First-principles data

Q: What does PBE0 give for a freestanding sheet of tolbachite (copper(II) chloride) (N = 3 layers)?
A: The ionization energy is 8.4 eV.

Task: estimate the WC result for a freestanding sheet of 1T-hafnium diselenide (N = 3 layers).
Answer: ionization energy 5.5 eV

Task: estimate the HSE06 result for the (010) TiSnO4 surface (Cmmm) (13.3 Å thick film).
Answer: ionization energy 8.4 eV

Q: What does LDA give for the (110) 3C-silicon carbide surface (F-43m) (film thickness: 20.1 Å, termination: H)?
A: The ionization energy is 5.0 eV.

Task: estimate the r2SCAN result for the (100) surface of HfO2 (P42/nmc) (5.3 Å film).
Answer: ionization energy 4.8 eV

Task: estimate the PBE result for the (010) surface plane of gallium(III) telluride (Ga2Te3) (Cc) (6.4 Å thick film).
Answer: ionization energy 5.0 eV

Q: What does r2SCAN give for the (0001) InGaO3 surface (R-3) (14.3 Å thick film)?
A: The ionization energy is 6.2 eV.

Q: What does LAK give for the (010) β-silver aluminate surface (6.9 Å thick film)?
A: The ionization energy is 6.1 eV.

Q: What does HSE06@PBE give for the (010) fergusonite yttrium niobate surface (16.4 Å thick film)?
A: The ionization energy is 8.3 eV.

Task: estimate the PBE result for the (0001) Rb3Bi surface (P6_3/mmc) (17.4 Å thick film).
Answer: ionization energy 2.2 eV

Task: estimate the PBEsol result for the (010) AlAsN2O surface (Cc) (5.8 Å thick film).
Answer: ionization energy 6.2 eV

Task: estimate the rev-vdW-DF2 result for a sheet of BN (P-6m2) (4 layers) (remark: doubtful).
Answer: ionization energy 6.0 eV

Task: estimate the LDA result for the (0001) surface of α-quartz GeO2 (P3121) (9.5 Å film).
Answer: ionization energy 8.5 eV

Q: What does revPBE give for the (11-20) ordered Ga0.25Al0.75N surface (P3m1) (7.8 Å thick film)?
A: The ionization energy is 5.5 eV.

Task: estimate the PBE+D3(BJ) result for a freestanding sheet of 3R-molybdenum disulphide (N = 2 layers) (remark: doubtful).
Answer: ionization energy 5.4 eV
As measured, MoS2 (2H monolayer, P63/mmc) has an ionisation energy of 6.02 eV (monolayer, UPS).

Q: What does PBE give for the (111) germanium-I surface (film thickness: 13.3 Å, termination: H)?
A: The ionization energy is 4.4 eV.

Q: What does HSE06@PBE give for a freestanding sheet of ordered SnS0.5Se1.5 (Pc) (layer count 1) (remark: doubtful)?
A: The ionization energy is 6.5 eV.

Q: What does LDA give for neutral antisite Te on the Se sublattice in a sheet of SbInSeTe2 (35-atom host supercell) (remark: doubtful)?
A: The ionization energy is 5.0 eV.

Q: What does r2SCAN give for a freestanding sheet of HfSnZr2O8?
A: The ionization energy is 8.3 eV.

Q: What does r2SCAN+D4 give for a freestanding sheet of ordered In0.5Ga0.5S (P-3m1) (layer count 1) (remark: doubtful)?
A: The ionization energy is 6.8 eV.

Q: What does rev-vdW-DF2 give for a sheet of CuSb4AlTe8 (C2/m) (1 layer)?
A: The ionization energy is 3.7 eV.

Task: estimate the PBEsol result for the (11-20) surface of Na3LiS4 (P-6m2) (4.3 Å film).
Answer: ionization energy 3.9 eV

Task: estimate the r2SCAN+D3(BJ) result for a sheet of 2H-SnS2 (P-3m1) (4 layers).
Answer: ionization energy 7.0 eV
As measured, SnS2 (P-3m1) has an ionisation energy of 6.54 eV.

Q: What does HSE06@PBE give for a (10-10)-oriented film of Al6C3SeS2 (~10 Å thick ({11-20} of the parent hexagonal lattice), outermost Al replaced by In)?
A: The ionization energy is 5.0 eV.

Task: estimate the LDA result for the (11-20) Al3PAsSb surface (P3m1) (6.2 Å thick film).
Answer: ionization energy 5.2 eV

Q: What does PBE+D3 give for the (100) beta-AgMgSb surface (4.5 Å thick film)?
A: The ionization energy is 3.7 eV.

Task: estimate the PBE+D3 result for the (110) zinc-blende aluminum arsenide surface (14.1 Å thick film).
Answer: ionization energy 5.2 eV
In experiments on AlAs (F-43m), the ionisation energy is 6 eV.

Task: estimate the PBEsol result for the (10-10) wurtzite magnesium telluride surface (7.9 Å thick film).
Answer: ionization energy 5.9 eV

Q: What does PBEsol give for the (110) rock-salt yttrium nitride surface (6.9 Å thick film)?
A: The ionization energy is 2.9 eV.

Q: What does PBE+D2 give for the (0001) surface of ilmenite-type LiNbO3 (R-3) (9.5 Å film)?
A: The ionization energy is 6.7 eV.

Q: What does PBE give for a (110) film of InSb (about 9 Å thick)?
A: The ionization energy is 4.6 eV.

Task: estimate the r2SCAN result for the (10-10) ordered Li3Sb0.5As0.5 surface (R-3m) (6.5 Å thick film).
Answer: ionization energy 3.4 eV